Calculated properties

## monoclinic Bi3Rb3Te2SSe3 (#8), in the unit cell of K3Bi3Te2SSe3
GGA-PBEsol results
calculated band gap: 1.0 eV

## orthorhombic IrCuSiS4 (#74)
r²SCAN results
calculated band gap: 1.4 eV

## tetragonal TiSrO3 (#140)
PBEsol+U results
calculated band gap: 2.4 eV
experiment: band gap = 3.26 eV (perovskite, single crystal, 3 K, optical absorption)

## orthorhombic TiLi2O3 (#65)
DD-r2SCANH+SOC results
calculated band gap: 4.4 eV

## monoclinic HgSr2O2Cl2 (#12), (001)-plane biaxial strain: +1%, cell clamped out of plane
AM05 results
calculated band gap: 3.4 eV

## Al6P3SbAs2 (Cm), on the lattice of Ga6P3SbAs2
HSE results
calculated band gap: 1.8 eV

## BaAl2S2Se2 (Cccm)
HSE results
calculated band gap: 4.3 eV

## orthorhombic Ag5CuPt2La4 (#42)
HSE results
calculated band gap: 0.0 eV

## orthorhombic Al4InAs3Sb2 (#44)
LDA results
calculated band gap: 0.7 eV

## tetragonal CuNi2Ti (#119)
HSE12s results
calculated band gap: 0.0 eV

## hexagonal Zr2N2Te (#194)
LDA results
calculated band gap: 0.0 eV

## trigonal AlGa3P2Sb2 (#156), under uniaxial strain of +2% in the [11-20] direction, other dimensions fixed
SCAN results
calculated band gap: 0.0 eV

## trigonal B2NP (#156), 16 GPa
r²SCAN results
calculated band gap: 0.2 eV

## spinel Mg2SiO4, +3% (110) biaxial strain
CAM-B3LYP results
calculated band gap: 9.7 eV
experiment: unstrained Mg2SiO4 (forsterite, Pnma): band gap = 8.7 eV (300 K, normal-incidence specular reflectance)

## tetragonal CdRb2F4 (#139), +0.8% (001) biaxial strain
vdW-DF3-opt1 results
calculated band gap: 3.7 eV

## trigonal Nb2SrBa3O9 (#164), under uniaxial strain of +3% in the [11-20] direction, other dimensions fixed
DD-RSH-CAM results
calculated band gap: 5.6 eV

## trigonal MoNbS3Se (#156), under uniaxial strain of +1.5% in the [11-20] direction, other dimensions fixed
HSE06+D3(BJ) results
calculated band gap: 0.0 eV

## orthorhombic AlIn4P4As (#44), -1.5% (010) biaxial strain
HSE results
calculated band gap: 1.6 eV

## orthorhombic Nb3TiB4 (#25)
HSE results
calculated band gap: 0.0 eV

## TlHHfF6 (P1)
WC results
calculated band gap: 5.7 eV

## HfZrN2O (I4mm)
MS0 results
calculated band gap: 2.1 eV

## TiRhAg (C2/c)
HSE results
calculated band gap: 0.0 eV

## hexagonal CuNiSr2Sb2 (#187), (0001)-plane biaxial strain: +2.4%, cell clamped out of plane
HISS+SOC results
calculated band gap: 0.0 eV

## tetragonal FeMnCo2 (#123)
HSE results
calculated band gap: 0.0 eV

## orthorhombic AlGaInN3 (#25)
HISS results
calculated band gap: 3.1 eV

## monoclinic Ga2CuLiSeS3 (#8)
HSE results
calculated band gap: 2.1 eV

## cubic ZrCo2Sc (#225)
HSE results
calculated band gap: 0.0 eV

## trigonal La2CN2O2 (#164)
r²SCAN results
calculated band gap: 4.1 eV

## orthorhombic CSe2 (#64), 3 GPa
HSE06+D3 results
calculated band gap: 2.2 eV

## cubic AgW3 (#221)
HISS results
calculated band gap: 0.0 eV

## tetragonal SnHgCu2S4 (#121), uniaxial [110] strain of +2%
HSE results
calculated band gap: 0.7 eV
experiment: unstrained SnHgCu2S4 (I-42m): band gap = 0.83 eV (powder, UV/Vis/NIR diffuse reflectance)

## hexagonal Pt3NaB (#191)
r2SCAN+SOC results
calculated band gap: 0.0 eV